{"compound": "MgLi₅", "space_group": "P6̄2m", "system": "(101̄0) slab, 9.1 Å film", "method": "PBEsol", "average nearest-neighbor distance [Å]": 2.994, "slab thickness d between the centres of the outermost atoms [Å]": 8.053, "minimum interatomic distance [Å]": 2.978}
{"compound": "GeSi₂", "space_group": "Cm", "method": "HSE06@PBE", "calculated maximum gap around the Fermi energy [eV]": 0.943, "calculated energy of the lowest unoccupied state relative to the highest occupied state [eV]": 0.943}
{"compound": "PdSeS", "space_group": "P21/c", "system": "neutral Se vacancy, 24-atom cell", "method": "rev-vdW-DF2", "average outward movement of the atoms coordinating the defect site [Å]": -0.234, "max. displacement of host atoms [Å]": 0.629}
{"compound": "AlH₃", "space_group": "Pnnm", "system": "(010) slab, 3.7 Å film", "lab value": "bulk AlH3 (R-3c): optical gap = 3.72 eV (powder, UV-vis diffuse reflectance absorption edge)", "method": "PBE", "calculated band gap Eg [eV]": 3.24}
{"compound": "Pd₂Pt", "space_group": "P3̄m1", "system": "Ni substitutional on Pd (Ni(Pd)) (next to 12 Pd), 1 in 16", "method": "r²SCAN+rVV10", "remark": "doubtful", "density of states N(E) averaged over approximately EF ± 0.4 eV [states/eV per atom]": 1.250, "spin polarization near EF [%]": -28.17}
{"compound": "RhRu₅", "space_group": "C2/m", "system": "(100) slab, 19.6 Å film", "method": "PBEsol", "average nearest-neighbor distance [Å]": 2.612, "slab thickness d between the centres of the outermost atoms [Å]": 17.33, "minimum interatomic distance [Å]": 2.567}
{"compound": "TaSiAs", "space_group": "P4/nmm", "system": "Nb substitutional on Ta (Nb(Ta)), 1 in 8", "method": "PET-OMat-S (machine-learned potential)", "substitution energy E_sub [eV]": -0.26}
{"compound": "W₂B", "space_group": "I4/mcm", "system": "Mo substitutional on W (Mo(W)), under -2% of biaxial strain in the (001) plane, 1 in 16", "method": "BLYP", "density of states N(E) averaged over approximately EF ± 0.4 eV [states/eV per atom]": 0.561}